{"formula": "ordered Ru2Ge0.5Si0.5", "sg": "P-6m2", "case": "at 6 gigapascals", "xc": "r²SCAN", "remark": "doubtful", "magnetic moment per atom [μ_B/atom]": 0.4}
{"formula": "rutile GeO2", "sg": "P42/mnm", "xc": "PET-OMAD-S (machine-learned potential)", "V/N [Å³/atom]": 9, "experiment": "volume 9.21 Å³/atom (diffraction)"}
{"formula": "ordered Hf0.5Zr0.5N", "sg": "P-1", "xc": "SevenNet-l3i5 (machine-learned potential)", "V/N [Å³/atom]": 12}
{"formula": "monoclinic HfO2", "sg": "P21/c", "xc": "GGA-PBEsol", "remark": "doubtful: it includes the strain energy of another functional's geometry", "E − E(Pca21) [meV atom⁻¹]": -21.04}
{"formula": "wurtzite LiBr", "case": "-4.5% [1-100] uniaxial strain", "xc": "PET-MAD-S 1.6 (machine-learned potential)", "V/N [Å³/atom]": 25, "experiment": "unstrained LiBr (Fm-3m): volume 20.81 Å³/atom (diffraction)"}
{"formula": "fcc ScH2", "xc": "GGA-PBEsol", "lowest q = 0 optical phonon frequency ν_opt (minus sign if imaginary) [cm^-1]": 1022}
{"formula": "2H-Si0.5Ge0.5", "xc": "GFN1-xTB (tight binding)", "conduction-band effective mass [mₑ]": 0.26}
{"formula": "potassium bismuth hafnium oxide KBiHf2O6", "sg": "Pmm2", "xc": "GGA-PBE", "remark": "doubtful", "conduction-band effective mass [mₑ]": 1.29}
{"formula": "NiAs-type CrSb", "xc": "WC", "magnetic moment per atom [μ_B/atom]": 1.4}
{"formula": "tantalum sulfide TaS2", "case": "nanosheet, ε_biax = -0.8% in plane", "xc": "GGA-PBEsol", "nearest-neighbor distance averaged over all atoms [Å]": 2.452, "geometric thickness (center to center of the outermost atoms) [Å]": 3.130, "shortest Ta–X distance (X in the first shell) [Å]": 2.452, "longest Ta–neighbour distance in the first coordination sphere [Å]": 2.452}
{"formula": "strontium lead chloride SrPbCl4", "sg": "R-3m", "case": "+3% [11-20] uniaxial strain", "xc": "GGA-PBE", "V/N [Å³/atom]": 29}
{"formula": "Si3GeSn2", "sg": "I-4m2", "case": "at 1 gigapascals", "xc": "GGA-PBEsol", "remark": "without LO-TO splitting", "highest optical phonon frequency at Γ [cm^-1]": 372}
{"formula": "YScAl2N4", "sg": "Pmm2", "case": "-2.25% biaxial strain in the (100) plane, other dimensions held", "xc": "GGA-PBEsol", "reciprocal of the direction-averaged inverse hole effective mass [mₑ]": 0.465}
{"formula": "In2PAs", "sg": "P-4m2", "xc": "GGA-PBE", "lattice parameter a [Å]": 4.296, "length of lattice vector c [Å]": 6.071, "ρ [g/cm^3]": 4.972, "nearest-neighbor distance averaged over all atoms [Å]": 2.616, "shortest P–X distance (X in the first shell) [Å]": 2.601, "longest P–neighbour distance in the first coordination sphere [Å]": 2.601}
{"formula": "ScCu2InO4", "sg": "P-3m1", "xc": "SevenNet-l3i5+D3(BJ) (machine-learned potential)", "remark": "without LO-TO splitting", "highest optical phonon frequency at Γ [cm^-1]": 734}
{"formula": "MnFe4Co3 intermetallic", "sg": "Pm", "xc": "r²SCAN", "remark": "doubtful: it includes the strain energy of another functional's geometry", "formation energy per atom [eV per atom]": -0.1}
{"formula": "MoReSe3S", "case": "nanosheet, εxx = +2.4%, other strain components zero, x ∥ shortest lattice vector", "xc": "GGA-PBEsol", "theoretical VBM–CBM gap [eV]": 0.0}
{"formula": "MgTiO3", "sg": "R3m", "xc": "GGA-PBE", "remark": "doubtful: the cell isn't fully relaxed", "conduction-band effective mass [mₑ]": 0.42}
{"formula": "molybdomenite (PbSeO3)", "xc": "PET-MAD-S 1.6 (machine-learned potential)", "VRH shear modulus G [GPa]": 14.36, "Young's modulus (Voigt–Reuss–Hill average) [GPa]": 38.96, "Poisson's ratio (Hill)": 0.357, "vL (polycrystal) [km s⁻¹]": 3.045, "transverse sound velocity vt of the polycrystalline aggregate [km s⁻¹]": 1.437, "Debye temperature from elastic wave velocities [K]": 191.2}
{"formula": "Hf4ZrCN4", "sg": "R3m", "case": "-1% biaxial strain parallel to (0001)", "xc": "GGA-PBE", "lattice parameter a [Å]": 3.202, "length of lattice vector c [Å]": 39.88, "ρ [g/cm^3]": 12.29, "nearest-neighbor distance averaged over all atoms [Å]": 2.264, "shortest N–X distance (X in the first shell) [Å]": 2.242, "longest N–neighbour distance in the first coordination sphere [Å]": 2.309}
{"formula": "MnGeSeTe", "sg": "R3m", "xc": "MACE-MPA-0 (machine-learned potential)", "remark": "not the ground state", "elastic stiffness coefficient c44 [GPa]": 13.11, "Poisson's ratio (Hill)": 0.324, "vL (polycrystal) [km s⁻¹]": 3.386, "transverse sound velocity vt of the polycrystalline aggregate [km s⁻¹]": 1.729, "Debye temperature from elastic wave velocities [K]": 200.1}
{"formula": "Hf3Zr2S3Se7", "sg": "P3m1", "case": "+0.75% biaxial strain parallel to (0001)", "xc": "r2SCAN+D3(BJ)", "V/N [Å³/atom]": 25}
{"formula": "CdHg4S5", "sg": "R3m", "xc": "Stillinger-Weber (force field)", "bulk modulus B [GPa]": 67}
{"formula": "SnSSe", "sg": "P3m1", "xc": "PBE+D3(BJ)", "theoretical Eg^dir [eV]": 0.753}